When a Ga atom (bonded to 4 O; 3.91 Å from the defect) at an O vacancy (charge +2; the missing O was bonded to 2 In and 1 Ga; nearest metals In at 2.1 Å, In at 2.5 Å, Ga at 2.6 Å, Ga at 3.2 Å and Zn at 3.6 Å) in low-density amorphous InGaZnO4 (5.53 g/cm³) is calculated with r2SCAN meta-GGA (remark: not checked against measurements; a learned potential made the glass; includes a lasting rearrangement of the glass; without the cell's charged background, about 0.2 eV higher per unit of positive charge; with the core hole its sign may differ), the initial-state gallium 1s core-electron binding energy minus its mean value in the film without defects is -0.01 eV and the defect-induced initial-state shift in the Ga 1s binding energy of the same atom is -0.22 eV.
We ran r²SCAN+rVV10 on the reaction Si-O + HCl → Si-Cl + H-O of one molecule with one Si-O bond in organosilicate glass (SiCOH) with one methyl group to three Si (modelled as Si30C10O55H30) (at one 1.63 Å bond picked for a low product, with the attacked Si bonded to 3 O and 1 C, and the leaving O to 2 Si at an angle of 151° to the bond, at the transition state) (remark: the glass is a bond-switching model) and found that its Bader charge on the attacked Si atom is 3.03 e, its leaving O Bader charge is -1.53 e, its net Bader charge on the reacting molecule's Cl is -0.71 e and its q_Bader(transferred H) is 0.65 e.
We ran r2SCAN meta-GGA on an O atom (bonded to 2 Ga and 2 Zn; 2.80 Å from the defect) at an O vacancy (charge 0; the missing O was bonded to 2 Ga and 1 Zn; nearest metals Ga at 1.4 Å, Ga at 1.6 Å, Zn at 1.7 Å, Ga at 3.1 Å and Ga at 3.5 Å) in a-InGaZnO (In:Ga:Zn = 1:1:4) (remark: not checked against measurements; a learned potential made the glass; with the core hole its sign may differ) and found that its initial-state oxygen 1s core-electron binding energy minus its mean value in the film without defects is 0.42 eV and its defect-induced initial-state shift in the O 1s binding energy of the same atom is -0.03 eV.
We ran PBEsol on r²SCAN+rVV10 geometries on an unsupported 6-cation-layer ZrO2 (101) slab cleaved from the tetragonal P42/nmc phase (indexed on a 3.6 × 3.6 × 5.2 Å cell, bare, doped with 1 La for Zr and 1 interstitial H per 45 Å² cell, dopants in the middle layers) (remark: not checked against measurements) and found that its solution energy relative to hexagonal La2O3, H2O and monoclinic ZrO2 is 0.186 eV per La and its magnitude of the change in the vacuum-level step ΔE_vac due to doping is 0.31 eV.
We ran B2GP-PLYP-D3(BJ)//ωB97X-D3(BJ) on the TaCl4 + rearranged O2CH⁺ + 2e⁻ channel in the electron ionization of gas-phase TaCl4(O2CH) (remark: not checked against measurements) and found that its thermochemical threshold at 0 K is 11.87 eV.
When one impact of a neutral 35 eV Ar atom on Si(100)-(2×1) with Cl-saturated dimers (1 Cl on each dimer Si) (incident along the normal, aimed at a point 0.1 Å from the highest Si atom, on a line that passes 0.75 Å from Cl 1.9 Å above the top and 0.10 Å from Si at the top, slab at 0 K, at the moment of the greatest force on the projectile) is calculated with PBEsol on r²SCAN geometries (remark: not checked against measurements; one trajectory, not a mean), the relative potential energy (reference: substrate at rest, projectile far from the surface) is 13.43 eV.
We ran harmonic transition-state theory on rev-vdW-DF2 on the reaction Al(iPr-amd)* → Al* + iPr-amd* on Al-terminated θ-CuAl2(001) (iPr-amd: N,N'-diisopropylacetamidinate) (remark: this method missed its lab check on barriers; no saddle, as the path falls straight to the products) and found that its log10 kf(200 °C) in s⁻¹ is 9.2, its log10 kf(300 °C) in s⁻¹ is 10.0, its log10 kf(400 °C) in s⁻¹ is 10.6 and its log10 of the reverse rate constant in s⁻¹ at 300 °C, per site at unit coverages is 6.2.
We ran rev-vdW-DF2 on the band of the Al-O stretch of OH bonded to Al (mixed with the bend of OH bonded to Al; the 3rd highest in wavenumber of 3 such; one mode per cell) on OH-terminated amorphous Al2O3 (7.2 OH nm⁻²) (1.1 nm² supercell) (remark: such values missed their lab check in r2SCAN+rVV10; one small patch, and a learned potential made the glass; less sure, as it couples to atoms that were held) and found that its vibrational frequency in the harmonic approximation is 656 cm^-1.
When a free-standing (111) film of 5 cation layers cut from polar orthorhombic (Pca21) ZrO2 (polar axis c, with 1 HF taken up on each face per 46 Å² cell) is calculated with r²SCAN+rVV10 (remark: not checked against measurements; includes the effect of the field from its faces' net charge; it may have no barrier to the lower form; only metastable), the slab energy in excess of the bulk crystal and free HF at 0 K, divided by the total area of both surfaces is 0.850 J m⁻², the formation energy relative to monoclinic P21/c bulk and gas-phase HF at 0 K is 277.4 meV per cation, the E_ads per HF on the clean slab (negative if exothermic) is -2.111 eV and the relative energy (vs. this slab's lowest-energy structure found) is 28 meV per cation.
When SiCl2I2 adsorption on Ni-terminated δ-Ni2Si(100), axes ordered b < a < c is calculated with detailed balance with unit sticking on r²SCAN+rVV10//rev-vdW-DF2 (remark: the same calculation in rev-vdW-DF2 missed its lab check on binding energies; some starts fell apart, so it may be short-lived), the log10(k_des/s⁻¹) at 200 °C is -1.8, the log10(k_des/s⁻¹) at 300 °C is 1.5 and the log10(k_des/s⁻¹) at 400 °C is 3.8.
When Cl_P in zinc-blende InP (No. 216) (charge +2, atom: P with 4 In at 2.51 to 2.59 Å, 4.2 Å from the defect) is calculated with r²SCAN ΔSCF (remark: such values missed their lab check, which had only other elements; one k-point can split like atoms by about 0.3 eV), the P 2p core-level shift relative to the perfect crystal is 0.57 eV, the initial-state term of ΔEB(P 2p) (defective minus perfect crystal) is 0.57 eV and the ΔEB(P 2p) due to final-state effects (vs. the pristine host) is 0.00 eV.
When the dissociation of Al(CH3CH(CH2)CH3)I2* into Al(CH3CH(CH2)CH3)I* and I* on Al-terminated Al3Ti(110) is calculated with RPBE//rev-vdW-DF2 (remark: an adsorbate has partly split), the Ea from the adsorbed reactant is 0.01 eV.
We ran HSE06+rVV10 on r²SCAN+rVV10 geometries on single Ga atom on Se-deficient freestanding monolayer 1H-WSe2, one Se atom removed from the top surface (remark: the same calculation in r2SCAN+rVV10 missed its lab check) and found that its binding energy at the most stable site, relative to the free atom (positive = bound) is 2.55 eV, its saddle-point energy for passing through, measured from the free-atom limit is 1.68 eV, its energy of the lowest-energy site referenced to the adatom on the pristine sheet is -1.65 eV and its energy relative to an adatom on the pristine sheet at the transition state for passing through is 2.59 eV.
We ran rev-vdW-DF2//r²SCAN+rVV10 on SiH3(NiPr2) adsorbed at the bare (010) face of β-Ga2O3 (adsorbed without dissociation, 0.73/nm²) (remark: not checked against measurements; partly dissociated, with a bond stretched by over 18%; the surface is metastable, as it has a lower form; at best metastable, as a reacted form is lower in r2SCAN+rVV10) and found that its E_ads (negative for stable adsorption) is -1.51 eV.
We ran HSE06 hybrid DFT on a C vacancy near the interface of SiO2 on the polar faces of 4H-SiC (0.6 Å into the 4H-SiC from interface 2, the C face, (000-1), of 4H-SiC against SiO2, at a site bonded to 4 Si) (remark: one site in one model; the defect moves or rebonds away from this site; this method missed its lab check) and found that its fixed-geometry +2 → +1 level above the valence-band edge of 4H-SiC is 2.63 eV, its structural relaxation energy after vertical charging, q = +2 to q = +1 is 1.22 eV, its fixed-geometry +1 → +2 level above the valence-band edge of 4H-SiC is 0.30 eV, its structural relaxation energy after vertical charging, q = +1 to q = +2 is 1.12 eV and its 1D configuration coordinate offset ΔQ, charge states +2/+1 is 3.2 amu^½ Å.
We ran LAK ΔSCF on r²SCAN geometries on a Mo atom (bonded to 1 H at 1.89 Å, 1 O at 2.14 Å and 6 Mo at 2.61 to 3.21 Å; bonded to the added H; in the electrode's outer plane) at interstitial H (1.1 Å outside the electrode's outer plane) in a stack of sandwich of non-crystalline Al2O3 between molybdenum (110) slabs enriched in oxygen by 6.2 atoms per nm² (remark: atoms' shifts narrowly missed their lab check; one small model of the interface; the stack has a lower, rebuilt form) and found that its Fermi-level-referenced Mo 3d5/2 binding energy (calibrated with one measured line) is 228.24 eV and its Mo 3d core-level shift (CLS) referenced to the mean binding energy within the electrode in the absence of the defect is 0.13 eV.
When a C atom (bonded to N and 3 C; one of 2 alike) of intact adsorbed SiH2(NHtBu)2 on hydroxylated monoclinic HfO2 (-111) facet with 2.3 terminal OH and 2.3 μ-OH groups per nm² (0.76 nm⁻² coverage) is calculated with r²SCAN ΔSCF on r²SCAN+rVV10 geometries (remark: its lab check passed, but had no case like this), the C 1s binding energy (referenced to the vacuum level of the adsorbate-free surface, calibrated to one measured line) is 290.73 eV.
When W_i in wurtzite InN is calculated with r2SCAN meta-GGA, the nearest-neighbour W–N distance, charge state +4 is 1.85 Å.
When the etch step (*NH)(*O)2SiF + CH3F(g) → (*NH)(*O)SiF2 + *OCH3 (CH3F breaking the Si-O back bond; NH in place of one of the site's O neighbours) on (101) surface of α-cristobalite SiO2 with a single-silanol density of 4.9 nm⁻² (1.63 nm² supercell) is calculated with transition-state theory on r²SCAN+rVV10 (remark: this method missed its lab check on barriers), the log base 10 of the number of barrier crossings per second per open site from the gas at 25 °C and 1 Torr is -46.8, the log base 10 of the number of barrier crossings per second per open site from the gas at 250 °C and 1 Torr is -26.2, the log base 10 of the number of barrier crossings per second per open site from the gas at 600 °C and 1 Torr is -15.0, the base-10 logarithm of the first-order rate constant in s⁻¹ for reaction of the adsorbed reactant at 25 °C is -43.7, the base-10 logarithm of the first-order rate constant in s⁻¹ for reaction of the adsorbed reactant at 250 °C is -20.3 and the base-10 logarithm of the first-order rate constant in s⁻¹ for reaction of the adsorbed reactant at 600 °C is -7.7.
When the reaction SiH3CH3* → SiH2CH3* + H* on Si-terminated ZrSi2(021) (axes c < a < b) is calculated with RPBE//rev-vdW-DF2 (remark: DFT didn't follow the whole path), the ETS − E(gas-phase reactant) is 0.44 eV.
When BaIr2In9 (P6/mmm) is calculated with r2SCAN meta-GGA, the length of lattice vector a is 8.921 Å and the c is 4.331 Å. In the lab, BaIr2In9 (P6/mmm) shows a = 8.855, c = 4.27 Å (293 K, diffraction).
When Sr substituting for Ba at the 180° domain wall on (100) in tetragonal BaTiO3 (a and b locked to those of SrTiO3, defect with q = 0 at (0, 0, 0) (non-polar parent cell, fractional), A_wall = 65 Å² per defect) is calculated with r²SCAN+rVV10 (remark: not checked against measurements), the domain-wall binding energy of the defect (positive = bound) is 0.000 eV and the magnitude of ΔE between the domains on either side of the wall is 0.000 eV.
When the gas-phase fragmentation of C2F5I⁺ to F⁺ and neutral CF2ICF2 (parent molecule: pentafluoroiodoethane) is calculated with ωB97M-V//ωB97X-D3(BJ) (remark: not checked against measurements), the E_diss at 0 K is 12.57 eV.
When the gas-phase dissociation Hf(SiCl3)Cl3 → Hf(SiCl3)Cl2 + Cl is calculated with B2GP-PLYP-D3(BJ)//ωB97X-D3(BJ) (remark: not checked against measurements), the bond dissociation energy at 0 K is 5.49 eV.
When the reaction Ru(hfac)2* → Ru(hfac)* + hfac* on Ru(0001) (hfac: hexafluoroacetylacetonate) is calculated with rev-vdW-DF2 (remark: this method puts whole depositions too far uphill), the reaction energy E_rxn, non-interacting separate adsorbates is 0.40 eV.
When the Vac_O-Vac_O associate in hafnon (HfSiO4) (charge +1, spin 1/2, about C2v symmetry, nucleus: O with 1 Si at 1.63 Å and 2 Hf at 2.03 to 2.28 Å, 5.48 Å from the atom with the most spin, mean of 2 alike) is calculated with PBEsol on HSE06 geometries, the Fermi contact hyperfine coupling a_iso of ¹⁷O is -7.23 MHz, the oxygen-17 anisotropic hyperfine constant b, defined by A∥ = a + 2b is -0.57 MHz, the nuclear quadrupole coupling constant of ¹⁷O is -2.84 MHz and the net spin within the atom's Voronoi cell is 0.004 electrons.
When a 6-atom Ag cluster on the bare GaN(10-10) surface (adsorbed without reacting with the surface) is calculated with rev-vdW-DF2 (remark: the same calculation in r2SCAN+rVV10 missed its lab check; a larger cell may hold a lower, longer shape), the energy of the heaped or upright form less the flat-lying form is -0.10 eV.
We ran r²SCAN+rVV10//rev-vdW-DF2 on CHCCHCHCC* + O* -> CCCHCHCC* + OH* on Mo (110) (remark: not checked against measurements) and found that its reaction energy E_rxn, non-interacting separate adsorbates is 1.17 eV.
We ran ωB97M(2)//PBE0-D3(BJ) on the gas-phase reaction GaMe2(OiPr) + HF → GaMeF(OiPr) + CH4 (remark: not checked against measurements; the barrier from the reactants' complex may be much higher) and found that its enthalpy of activation, ΔH‡, at T = 298 K for a single step, with separated reactants as the zero of enthalpy is 35.9 kJ mol⁻¹.
When P_N in wurtzite AlN (charge +3, spin 1/2, about C1 symmetry, nucleus: P with 1 N at 1.78 Å and 4 Al at 2.22 to 2.51 Å, part of the defect and with the most spin) is calculated with PBEsol on HSE06 geometries (remark: a lower, rearranged state exists), the net spin within the atom's Voronoi cell is 0.458 electrons.
When the reaction HfCpCl3 → C5H4Cl3Hf* + H* (by C-H scission, with the H going to the surface's N; HfCpCl3 = trichloro(cyclopentadienyl)hafnium) on bare TiN(100) (1.16 nm² cell, gas at 10 Pa) is calculated with transition-state theory on r²SCAN+rVV10 (remark: this method missed its lab check on sticking probabilities; the product can fall back, so it assumes a further step that takes 1 s; with estimated vibrations), the log10 of the site-normalized net reaction rate in s⁻¹ at 150 °C, with competing channels neglected is -10.3, the log10 of the site-normalized net reaction rate in s⁻¹ at 250 °C, with competing channels neglected is -8.1, the log10 of the site-normalized net reaction rate in s⁻¹ at 350 °C, with competing channels neglected is -6.7 and the log10 of the site-normalized net reaction rate in s⁻¹ at 450 °C, with competing channels neglected is -5.6.
When Sc+P co-substituted Hf0.5Zr0.5O2 with the tetragonal P42/nmc structure (cation-site fractions: 3.12% Sc, 3.12% P) (zero external stress, random alloy modelled by one Hf15Zr15ScPO64 SQS) is calculated with r²SCAN+rVV10, the ρ is 8.051 g/cm^3 and the effective polar-mode frequency is 198 cm^-1.